DFT results

1. Sc2HfPd (space group P4/mmm): PBEsol+DMFT largest lasting moment of a d shell in the paramagnet 0.000 μB, largest instantaneous moment of a d shell 0.737 μB, mass enhancement of the quasiparticles 1.001
2. BaSb₂Al₂O₇ (space group #155), ε = +2.4% along [112̄0], all other strain components zero: PBEsol energy relative to the unstrained cell 3.469 meV/atom, uniaxial stress, positive in tension 2.710 GPa
3. La₃SnO (space group #221): PBEsol density of states within about 0.4 eV of the Fermi level 0.902 states/eV per atom
4. Mg₂NiAu (space group #225): PET-OMAD-S (machine-learned potential) shear modulus (Hill average) 23.95 GPa, Young's modulus (Hill average) 66.13 GPa, elastic constant C11 96.49 GPa, elastic constant C12 90.15 GPa, elastic constant C44 65.41 GPa, Poisson's ratio (Hill average) 0.381
5. ScTiFe4 (space group F-43m): PET-OMat-S (machine-learned potential) formation energy -0.28 eV per atom
6. Nb₄C₂SeSTe₂ (space group #8): rVV10 density of states within about 0.2 eV of the Fermi level 0.193 states/eV per atom
7. TiW₂Nb₃C₃ (space group #146): r2SCAN+SOC density of states within about 0.2 eV of the Fermi level 0.412 states/eV per atom
8. Ga3Al2AsSb4 (space group Imm2), -1.5% uniaxial strain along [010]: PET-OMat-S (machine-learned potential) (remark: without LO-TO splitting) highest zone-center phonon 336 cm⁻¹
9. ordered Mg₀.₅Hg₀.₅Se (space group #115), +1.2% (001) biaxial strain: HSE06 lowest optical phonon at the zone centre (negative if imaginary) 44.96 cm⁻¹
10. Ti₈Mo₂NiPt (space group #139), -1.5% (100) biaxial strain: PET-OMAD-S (machine-learned potential) volume 15.0 Å³ per atom
11. Ba₃PtO₄ (space group #139): r2SCAN (remark: without LO-TO splitting) highest zone-center phonon 625 cm⁻¹
12. TiTaHfRu3 (space group P3m1): r2SCAN resistivity from phonons at 300 K (in the basal plane) 25.96 μΩ cm, resistivity from phonons at 300 K (along c) 21.68 μΩ cm, electron-phonon coupling constant λ 0.396, electrons' mean free path at 300 K 9.550 nm
13. SnPtS₂TeSe (space group #12), under uniaxial strain of -1.2% in the [010] direction: r2SCAN+D3(BJ) longest distance from S to its first shell of neighbours 2.610 Å, mean transverse strain 0.535 %
14. InAl3As2Sb2 (space group R3m): HISS volume 27.0 Å³ per atom
15. CdMgSSe (space group R3m), -0.75% biaxial strain in the (0001) plane: HSE06 calculated smallest direct gap 2.163 eV
16. Cd2Mg2SSe3 (space group P3m1): HSE06 calculated band gap 2.25 eV
17. α-AgAlO₂, -1.5% (101̄0) biaxial strain: r2SCAN calculated band gap 2.01 eV; vs experiment: unstrained AgAlO2 (3-layer polytype, R-3m): band gap 3.2 eV (powder, diffuse reflectance)
18. ordered Si₀.₅Ge₀.₁₂₅Sn₀.₃₇₅ (space group #3), under uniaxial strain of -1.2% in the [001] direction: GFN1-xTB (tight binding) volume 24.7 Å³ per atom
19. Zr₂AgAl₃ (space group #166): LDA (remark: doubtful: it includes the strain energy of another functional's geometry) formation energy -0.49 eV per atom
20. RbIn₄I₅ (space group #87), +2.25% biaxial strain in (001), no Poisson relaxation: HSE06 (remark: without LO-TO splitting) highest zone-center phonon 97 cm⁻¹
21. ordered GeS₀.₅Se₁.₅ (space group #6): r2SCAN (remark: doubtful: it includes the strain energy of another functional's geometry) formation energy -0.17 eV per atom
22. YTiIr₂ (space group #123): HSE06 density of states within about 0.2 eV of the Fermi level 0.625 states/eV per atom, mean Fermi velocity 3.746 10⁵ m/s
23. Li₃TaO₄ (space group #12), -1% (001) biaxial strain: PET-MAD-S 1.6 (machine-learned potential) volume 9.2 Å³ per atom; vs experiment: unstrained Li3TaO4 (C2/c): volume 9.43 Å³/atom (293 K, diffraction)
24. RbHI₂ (space group #140): PBEsol+D3(BJ) hole mass (harmonic mean over directions) 0.730 m_e, shear modulus (Hill average) 4.79 GPa, Young's modulus (Hill average) 12.94 GPa, elastic constant C11 27.29 GPa, elastic constant C12 14.38 GPa